Calculations on Cu2SiS3 (No. 36) with HSE06+D3 yield a volume of 17.1 Å³ per atom.
Calculations on the titanium tantalum nitride TiTaN2 (No. 166) with r2SCAN meta-GGA yield a volume of 10.1 Å³ per atom.
With r2SCAN+rVV10, we obtain for Cu2SiTe2Se (Cc) a volume of 23.8 Å³ per atom.
With r2SCAN meta-GGA, we obtain for the rubidium selenide Rb3Se5 (No. 1) a volume of 36.5 Å³ per atom.
With r2SCAN meta-GGA, we obtain for FeAsTe (P21/c) a volume of 17.9 Å³ per atom.
With r2SCAN+rVV10, we obtain for Ga3SiCN3 (No. 156) a volume of 11.0 Å³ per atom.
Calculations on the chromium vanadium sulfide CrV2S4 (No. 12) with revTPSS yield a volume of 15.0 Å³ per atom.
Calculations on Na5Mn3Sb2O10 (No. 1) with r2SCAN+U yield a volume of 12.0 Å³ per atom.
With r2SCAN meta-GGA, we obtain for intermetallic CaMgAl4 (No. 216) a volume of 19.9 Å³ per atom.
Calculations on the lead scandium telluride PbSc2Te4 (No. 12) with r2SCAN meta-GGA yield a volume of 33.0 Å³ per atom.
With r2SCAN meta-GGA, we obtain for KNaMg2Si4O10F2 (No. 12) a volume of 12.0 Å³ per atom. When it is measured, the volume is 12.02 Å³/atom (diffraction).
Calculations on KSi6O2N7 (Cm) with HSE06 hybrid DFT yield a volume of 11.9 Å³ per atom.
With r2SCAN meta-GGA, we obtain for Sr2TmTaO6 (P21/c) a volume of 13.8 Å³ per atom. In the lab, Sr2TmTaO6 (P21/c) shows a volume of 13.90 Å³/atom (diffraction).
With r2SCAN+rVV10, we obtain for SiSe (silicon monoselenide) (No. 53) a volume of 26.5 Å³ per atom.
Calculations on the hafnium iron silicide Hf6Fe16Si7 (No. 225) with r2SCAN meta-GGA yield a volume of 13.2 Å³ per atom.
With r2SCAN meta-GGA, we obtain for Ba2Zn2Sb2O (No. 194) a volume of 26.5 Å³ per atom.
With r2SCAN meta-GGA, we obtain for Hf3Al3N (Fd-3m) a volume of 15.9 Å³ per atom.
Calculations on BiO2 (bismuth dioxide) (No. 15) with r2SCAN+U+rVV10 yield a volume of 14.0 Å³ per atom. Experimentally, it has a volume of 13.98 Å³/atom (diffraction).
Calculations on the cesium hafnium oxide Cs2Hf2O5 (No. 12) with r2SCAN0 yield a volume of 20.1 Å³ per atom.
Calculations on VO2(B) (C2/m) with r2SCANh yield a volume of 11.3 Å³ per atom. When it is measured, the volume is 11.42 Å³/atom (diffraction).
Calculations on the thallium scandium sulfide TlScS2 (No. 194) with r2SCAN+rVV10 yield a volume of 22.8 Å³ per atom.
With r2SCAN meta-GGA, we obtain for Ta2B (ditantalum boride) (No. 140) a volume of 13.6 Å³ per atom. When it is measured, the volume is 13.56 Å³/atom (diffraction).
Calculations on BiAsO4 (I41/a) with r2SCAN meta-GGA yield a volume of 12.7 Å³ per atom. In experiments on it, the volume is 12.58 Å³/atom (diffraction).
Calculations on the yttrium germanide Y2Ge (No. 63) with r2SCAN meta-GGA yield a volume of 26.6 Å³ per atom.